Task: estimate the r2SCAN result for orthorhombic Ca3MgO4(201) in Cmmm, #65.
Answer: γ_surf 0.75 J/m2

Task: estimate the r2SCAN result for hexagonal AuScO2 in P6_3/mmc, #194.
Answer: formation enthalpy -2.41 eV atom⁻¹

Q: What does r²SCAN+rVV10 give for Ag24TcP7Te32 in P1?
A: The formation enthalpy is 0.03 eV atom⁻¹.

Q: What does r2SCAN give for rock salt HgPo?
A: The density is 11.13 g/cc, the energy above the convex hull of competing phases is 85 meV per atom, the cohesive energy Ec is 1.30 eV atom⁻¹ and the density of states at the Fermi energy is 0.63 per eV per atom.
Experimentally, it has a density of 11.1 g/cm³ (halite type).

Q: What does r2SCAN give for tetragonal CaFeSi(001) in P4/nmm, #129?
A: The E_vac − EF is 2.01 eV.

Task: estimate the r2SCAN result for a helium interstitial defect in orthorhombic Hf2ZrAlN in Cmcm, #63 (remark: in a cell of 20 atoms).
Answer: E_bind (single He interstitial) -3.01 eV and relaxation volume Ω_rel of an interstitial helium atom 4.4 Å^3

Task: estimate the r2SCAN result for Sc6MgRu5 in Immm.
Answer: shear modulus 51 GPa and modulus of elasticity in tension 134 GPa

Task: estimate the r2SCAN result for NiRu5Al6 in Immm.
Answer: shear modulus 114 GPa and modulus of elasticity in tension 290 GPa

Q: What does r²SCAN+rVV10 give for monoclinic N3SeS4Cl5 in P2_1/c, #14?
A: The density is 2.43 g/cc, the energy above the convex hull of competing phases is 224 meV per atom and the cohesive energy Ec is 2.79 eV atom⁻¹.

Q: What does r²SCAN, against HSE06's band edges give for a hydrogen interstitial defect in orthorhombic Ag3PSe4 in Pmn2_1, #31?
A: The donor energy level below the bottom of the conduction band is 0.62 eV, the depth of the defect's deepest level from the nearer band edge is 0.62 eV, the acceptor level position above Ev is 0.79 eV and the formation energy of H_i⁺ at the VBM is 0.82 eV.

Task: estimate the r²SCAN+rVV10 result for tetragonal ordered Hg0.25Cd0.75Te in I-42m, #121.
Answer: bulk elastic modulus 43 GPa

Task: estimate the DD-r²SCANH with spin-orbit coupling result for monoclinic Na2SnSe3 in P2_1/c, #14.
Answer: DD-r²SCANH direct–fundamental gap difference Eg,dir − Eg 0.00 eV

Task: estimate the HSE06 result for monoclinic Rb2Pb2Te3 in C2/c, #15.
Answer: calculated bandgap 1.07 eV

Q: What does r2SCAN give for the (321) surface of V3Co in Pm-3n (no spin)?
A: The γ_surf is 3.28 J/m2.

Q: What does r2SCAN give for monoclinic Mn13Ge2 in C2/m, #12?
A: The density is 6.66 g/cc, the energy above the convex hull of competing phases is 15 meV per atom, the cohesive energy Ec is 3.39 eV atom⁻¹ and the density of states at the Fermi energy is 0.55 per eV per atom.

Task: estimate the r²SCAN+rVV10 result for trigonal Li2SrSe2 in P-3m1, #164.
Answer: density 3.76 g/cc, energy above the convex hull of competing phases 12 meV per atom and cohesive energy Ec 3.91 eV atom⁻¹

Task: estimate the r2SCAN result for tetragonal FePt2 in I4/mmm, #139.
Answer: density 17.18 g/cc, energy above the convex hull of competing phases 5 meV per atom, cohesive energy Ec 5.65 eV atom⁻¹ and density of states at the Fermi energy 0.57 per eV per atom

Q: What does r2SCAN give for the (100) surface of half-Heusler ZrNiSn in F-43m (no spin)?
A: The γ_surf is 1.97 J/m2.

Q: What does HSE06 give for Ag2CdSnTe3Se in Cm?
A: The calculated bandgap is 0.57 eV.

Q: What does r²SCAN, against HSE06's band edges give for In on Ge's site in Ag2CdGeS4 in Pna21?
A: The donor energy level below the bottom of the conduction band is 1.78 eV, the acceptor level position above Ev is 0.22 eV and the depth of the defect's deepest level from the nearer band edge is 0.22 eV.

Task: estimate the HSE06 result for orthorhombic CoTeO3 in Pnma, #62.
Answer: formation enthalpy -1.16 eV atom⁻¹

Q: What does r²SCAN, against HSE06's band edges give for a vanadium-for-indium substitution in wurtzite InP in P6_3mc, #186?
A: The donor energy level below the bottom of the conduction band is 1.38 eV and the depth of the defect's deepest level from the nearer band edge is 0.03 eV.

Task: estimate the r2SCAN result for PdPt31S32 in Immm.
Answer: density 9.98 g/cc, energy above the convex hull of competing phases 0 meV per atom and cohesive energy Ec 4.84 eV atom⁻¹

Task: estimate the an estimate of Ce³⁺'s light (PBEsol ΔSCF and a learned potential's force constants) result for orthorhombic perovskite SrZrO3 in Pnma, #62.
Answer: estimated ΔE_Stokes(Ce³⁺) 0.65 eV and predicted full width at half maximum of each of the two Ce³⁺ emission sub-bands at room temperature 321 meV

Q: What does r2SCAN give for tetragonal Mg2FeIr5B2(110) in P4/mbm, #127 (remark: on (110), O next to Mg, H to Ir)?
A: The Ea(H2O* dissociation, r2SCAN) is 0.04 eV, the final-state energy for H2O dissociation onto adjacent sites (r2SCAN) is -2.06 eV and the r2SCAN saddle-point energy for H2O dissociation is -0.934 eV.

Task: estimate the HSE06 result for Bi2OF4 in C2/c.
Answer: calculated bandgap 5.69 eV

Task: estimate the the study of doping limits (r²SCAN, against HSE06's band edges) result for AgZn2InS4 in I-42m.
Answer: upper limit of the Fermi level under n-type doping, measured down from the CBM 0.35 eV, Fermi-level limit for hole doping, measured upward from the top of the valence band 0.64 eV and larger of the n-type and p-type doping limits 0.64 eV

Q: What does HSE06 give for Ti7Sn3O20 in Cmmm?
A: The calculated direct band gap is 3.30 eV and the calculated band gap with SOC is 3.30 eV.

Q: What does r2SCAN give for monoclinic Ag(SO2)(AsF6) in P2_1/c, #14?
A: The magnetic moment per atom is 0.00 μ_B/atom.

Q: What does r2SCAN give for orthorhombic V5SiC2(130) in Cmcm, #63?
A: The γ_surf is 2.25 J/m2.

Task: estimate the r²SCAN+U result for Na2Ti12O25 in P1.
Answer: magnetic moment per atom 0.00 μ_B/atom

Task: estimate the PBEsol result for CrB-type HfAl(021).
Answer: E_vac − EF 4.45 eV